Computed values

Task: estimate the GGA-PBE result for the (001) surface of MnP-type PtGe (Pnma) (12.2 Å film).
Answer: E$_{vac}$ − E$_F$ 4.59 eV

Q: What does GGA-PBEsol give for rock-salt KF?
A: The unit-cell edge length a is 5.306 Å, the crystallographic density D$_x$ is 2.583 g/cm^3, the avg. NN distance r$_{NN}$ is 2.653 Å and the minimum interatomic distance is 2.653 Å.
As measured, it has a = 5.351 Å (rock salt) and a density of 2.49 g/cm³ (B1).

Task: estimate the WC result for monoclinic NiPt$_3$SiGe$_3$ (Pm).
Answer: D(E) averaged from about 0.4 eV below to about 0.4 eV above E$_F$ 0.295 states/eV per atom

Task: estimate the AM05 result for trigonal ZnHgS$_2$ (11$\bar{2}$0) (P3m1) (5.9 Å slab).
Answer: ionisation energy 5.94 eV

Task: estimate the PW91 result for tetragonal Si$_3$GeSn$_2$ (100) (I$\bar{4}$m2) (H-terminated 4.1 Å slab) (remark: doubtful: it includes the strain energy of another functional's geometry).
Answer: E$_{surf}$ with the bulk solid and H$_2$ molecules as reference states 0.135 J/m²

Task: estimate the r²SCAN result for the neutral V$_\text{Ga}$ defect (next to 1 S and 3 Te) in monoclinic Ga$_2$Te$_2$S (Cc) (40-atom supercell).
Answer: maximum spin magnetic moment on a single atom 0.149 μ_B

Task: estimate the GGA-PBE result for the neutral In$_\text{Sb}$ defect (site 1 of 2) in trigonal In$_3$PSb$_2$ (P3m1) (24-atom supercell, referenced to the pure elements).
Answer: energy of formation 1.15 eV

Q: What does PBE+D3(BJ) give for trigonal Al$_3$NP$_2$ (P3m1) (remark: doubtful: it includes the strain energy of another functional's geometry)?
A: The heat of formation is -0.61 eV per atom.

Q: What does LDA give for a neutral Ge vacancy (site 2 of 3) in Ge3Si3N8 (Pm) (28-atom cell) (remark: doubtful: the moment doesn't fit the electron count, so bands are partly filled on this k-mesh)?
A: The total magnetization of the cell is 3.408 μ_B and the maximum spin magnetic moment on a single atom is 0.362 μ_B.

Q: What does GGA-PBE give for the neutral V$_\text{As}$ defect in tetragonal MgKAs (P4/nmm) (24-atom supercell, referenced to the pure elements)?
A: The energy of formation is 3.61 eV.

Task: estimate the LDA result for the (100) surface of Ni2Cu3 (C2/m) (7.2 Å film) (remark: doubtful).
Answer: E$_{vac}$ − E$_F$ 4.85 eV

Task: estimate the GGA-PBE result for tetragonal AgO$_4$I (110) (I$\bar{4}$2m) (11.1 Å slab).
Answer: ionisation energy 6.86 eV

Q: What does PBEsol+D3 give for wurtzite MgTe (10$\bar{1}$0) (7.9 Å slab)?
A: The ionisation energy is 5.85 eV.

Q: What does r2SCAN+rVV10 give for monoclinic Ga$_2$Al$_4$As$_3$I$_3$ (Cm)?
A: The D(E) averaged from about 0.4 eV below to about 0.4 eV above E$_F$ is 0.235 states/eV per atom.

Q: What does vdW-DF2 give for the C$_\text{N}$ defect (site 1 of 6) in trigonal AlIn$_5$N$_6$ (P3m1) (1-in-18 replacement)?
A: The theoretical highest occupied to lowest unoccupied eigenvalue gap is 0.000 eV.

Task: estimate the PET-OMAD-S (machine-learned potential) result for hexagonal SiSn (0001) (P$\bar{6}$m2) (H-terminated 7.0 Å slab).
Answer: E$_{surf}$ with the bulk solid and H$_2$ molecules as reference states 0.419 J/m²

Task: estimate the CHGNet 0.3.0+D3(BJ) (machine-learned potential) result for a freestanding sheet of monoclinic Sb$_4$Se$_3$Te$_3$ (Cm) (1-layer-thick film).
Answer: cleavage energy E$_{cl}$ 0.38 J/m²

Q: What does GGA-PBE give for the Ga$_\text{Si}$ defect (site 2 of 3) in orthorhombic Ge$_3$Si$_5$ (Cmm2) (2.5% Ga-doped)?
A: The unit-cell edge length a is 7.877 Å, the b lattice parameter is 7.902 Å, the unit cell dimension c is 5.587 Å, the average distance from the impurity site to the 4 nearest atoms is 2.445 Å and the ΔV/V (per-atom volumes) is 0.308 %.

Q: What does HSE give for monoclinic SnGeSi$_4$ (010) (Cm) (H-terminated 6.0 Å slab)?
A: The theoretical E$_g$ (direct) is 2.204 eV.

Task: estimate the GGA-PBE result for a slab model of the (10$\bar{1}$0) surface of SnAuLi (about 8 Å thick, with zinc in place of the outermost tin).
Answer: D(E) averaged from about 0.2 eV below to about 0.2 eV above E$_F$ 0.325 states/eV per atom

Q: What does LDA give for the neutral V$_\text{Sc}$ defect in orthorhombic TaScB$_4$ (Pmmm) (24-atom supercell)?
A: The D(E) averaged from about 0.4 eV below to about 0.4 eV above E$_F$ is 0.174 states/eV per atom.

Task: estimate the PW91 result for the neutral Ca$_\text{Sb}$ defect (site 1 of 3) in tetragonal AgAuCa$_2$Sb$_4$ (P$\bar{4}$m2) (32-atom supercell).
Answer: D(E) averaged from about 0.4 eV below to about 0.4 eV above E$_F$ 0.458 states/eV per atom

Task: estimate the HSE06@PBE result for a sheet of WMoO6 (Pm) (2 layers).
Answer: theoretical VBM–CBM gap 2.23 eV

Task: estimate the PBE0@PBE result for a freestanding sheet of rhombohedral CdCl$_2$ (R$\bar{3}$m) (3-layer).
Answer: theoretical E$_g$ (direct) 5.725 eV
In the lab, bulk CdCl2 (R-3m) shows a band gap of 6.4 eV (single crystal, near-normal-incidence reflectance).